Calculated properties

Compound  Symmetry  Case  experimental value  Functional  EA [eV]
2H-GaP  -  (11-20) facet, t_film = 5.8 Å  GaP (F-43m): electron affinity 3.8 eV  HSE06@PBE  4.31
CaF2  Pmc21  (010) surface, 16.7 Å film  -  PBEsol  1.91